Simulation summary

We ran SOGGA11 on the point defect Ta<sub>Fe</sub><sup>×</sup> in tetragonal Fe1 Mo4 Ta5 in P4/mmm (40 atoms per supercell) (remark: doubtful) and found that its total magnetization of the cell is 0.634 μ_B.
We ran HSE06 on monoclinic Ag1 Au1 K2 S2 in C2/m and found that its volume per atom is 28.1 Å^3/atom.
When a (10-10)-oriented trigonal Au2 Ba1 Mg1 Zn2 surface in P-3m1 (3.9-Å-thick slab) is calculated with HISS, the theoretical bandgap energy is 0.00 eV.
We ran HSE12 on monoclinic Ag1 In1 Ti1 in C2/m and found that its net spin moment is 0.43 μB per atom.
We ran r2SCAN on orthorhombic Ag3 Pt5 in Amm2 and found that its volume per atom is 15.9 Å^3/atom.
When monoclinic Cu3 In1 Pd4 Sn1 in Cm is calculated with HSE06, the volume per atom is 15.1 Å^3/atom.
We ran r2SCAN on a (010)-oriented monoclinic Ag2 Cd1 Ge1 Se1 Te3 surface in Cm (4.4-Å-thick slab) and found that its electron affinity is 3.98 eV.
When a neutral Ag vacancy in AgCu2I4 in I-4 (35-atom cell, from the pure elements) is calculated with PBEsol, the defect formation energy is 0.65 eV.
We ran r2SCAN on V substituting for Sn in Ca2SnO4 in Pbam (1 in 4) and found that its total magnetization of the cell is 1 μ_B and its largest local magnetic moment (spin contribution) is 0.848 μ_B.
We ran HSE06 on Cs2RbAsF6 in Fm-3m and found that its theoretical bandgap energy is 5.75 eV.
We ran r2SCAN on a (100)-oriented monoclinic Eu1 F7 Sn1 surface in P2<sub>1</sub> (11.8-Å-thick slab) and found that its largest local magnetic moment (spin contribution) is 5.943 μ_B.
We ran r2SCAN on orthorhombic Ni1 Pd5 Si3 in Amm2 and found that its theoretical bandgap energy is 0.00 eV.
We ran PBEsol on a (10-10)-oriented rhombohedral Ba1 Ca1 F2 surface in R-3m (6.3-Å-thick slab) and found that its γ<sub>surf</sub> is 0.54 J m-2.
When Pb substituting for Al (3-fold site) in YAl3C3 in P63/mmc (1 in 18) is calculated with MS-PBEl, the theoretical E<sub>gap</sub> (HOMO-LUMO) is 0.000 eV.
When Sr substituting for Ca (13-fold site) in Ca4In2O in I41/amd (1 in 16) is calculated with r2SCAN, the density of electronic states g(E) within roughly 0.4 eV on either side of the Fermi level is 0.296 states/eV per atom.
When the point defect Mg<sub>Ga</sub> (site 1 of 2) in gamma-GaSe in R3m (1 out of 14) is calculated with mBEEF, the theoretical largest E<sub>g</sub> near the Fermi energy is 1.268 eV and the theoretical E<sub>gap</sub> (HOMO-LUMO) is 0.000 eV. Experimentally, undoped GaSe (R3m) has a band gap of 2.1 eV (Photoluminescence).
We ran PET-OMat-S (machine-learned potential) on orthorhombic Pb4 S5 Se1 Sn4 Te2 in Fmm2 and found that its formation enthalpy is -0.42 eV per atom.
We ran r²SCAN+D4 on monoclinic Al5 Ga2 In1 Se4 Te4 in Pm (remark: doubtful: it includes the strain energy of another functional's geometry) and found that its formation enthalpy is -0.56 eV per atom.
We ran BEEF-vdW on In substituting for Ag (site 3 of 3) in Ag3Cu3Al in R3m (1 in 12) and found that its density of electronic states g(E) within roughly 0.4 eV on either side of the Fermi level is 0.288 states/eV per atom.
When the point defect V<sub>Mg</sub><sup>×</sup> in hexagonal Al3 Co1 Mg2 in P6<sub>3</sub>/mmc (36 atoms per supercell, pure elements as reference) is calculated with HSE06 (remark: doubtful: it includes the strain energy of another functional's geometry), the defect formation energy is 1.81 eV.
When the point defect Ga<sub>Sn</sub> in hexagonal Sn1 Ta2 V3 in P6<sub>3</sub>/mmc (25% Ga doping) is calculated with r2SCAN, the density of electronic states g(E) within roughly 0.4 eV on either side of the Fermi level is 1.085 states/eV per atom.
We ran LDA on the point defect Hf<sub>Sc</sub> in trigonal Ca1 Ga2 Pt2 Sc1 in P-3m1 (1 out of 6) (remark: doubtful: it includes the strain energy of another functional's geometry) and found that its substitutional energy is 0.37 eV.
When trigonal Hf3 Se8 Ti1 in P-3m1 is calculated with rVV10, the density of electronic states g(E) within roughly 0.4 eV on either side of the Fermi level is 0.207 states/eV per atom.
When the point defect Co<sub>Mg</sub> in ilmenite-type MgSiO<sub>3</sub> (1 out of 8) is calculated with LAK, the total magnetization of the cell is 2.999 μ_B and the largest local magnetic moment (spin contribution) is 2.692 μ_B.
We ran PBEsol on the point defect Rh<sub>V</sub><sup>×</sup> in tetragonal Al1 Rh9 V2 in P4/mmm (48 atoms per supercell, pure elements as reference) and found that its defect formation energy is 1.87 eV.
When a (10-10)-oriented hexagonal Ge1 Ta1 W1 surface in P-62m (6.1-Å-thick slab) is calculated with r2SCAN, the γ<sub>surf</sub> is 2.50 J m-2.
When the point defect V<sub>Ti</sub><sup>×</sup> (8-fold site) in hexagonal Ga3 Nb3 Sb3 Ti7 in P-62m (32 atoms per supercell, pure elements as reference) is calculated with HSE06 (remark: doubtful: it includes the strain energy of another functional's geometry), the defect formation energy is 1.92 eV.
When monoclinic Sb1 Sc2 Se1 in C2/m is calculated with LDA, the density of electronic states g(E) within roughly 0.4 eV on either side of the Fermi level is 0.469 states/eV per atom.
We ran r²SCAN+D3(BJ) on the point defect V<sub>Mo</sub><sup>×</sup> (site 4 of 4) in trigonal Mo4 S5 Se3 in P3m1 (36 atoms per supercell, pure elements as reference) and found that its defect formation energy is 6.00 eV.
We ran vdW-DF-cx on a (11-20)-oriented trigonal Al3 Co1 Cu2 surface in P3m1 (4.1-Å-thick slab) and found that its work function is 4.06 eV.
We ran HSE06+D3(BJ) on monoclinic Hf1 Nb1 Te6 Ti1 in Cm and found that its density of electronic states g(E) within roughly 0.4 eV on either side of the Fermi level is 0.398 states/eV per atom and its mixing enthalpy with respect to C2/m Hf<sub>2</sub>NbTe<sub>6</sub> and C2/m Ti<sub>2</sub>NbTe<sub>6</sub> is 5.400 meV atom⁻¹.
When a 2D form of γ-PdCl<sub>2</sub> in P2<sub>1</sub>/c (1L) is calculated with r²SCAN+rVV10, the electron affinity is 5.49 eV.